Simulation summary

formula; space group; lab value; method; atomic volume [Å3/atom]
Ge; #96; volume = 20.45 Å³/atom (diffraction); GFN1-xTB (tight binding); 22.4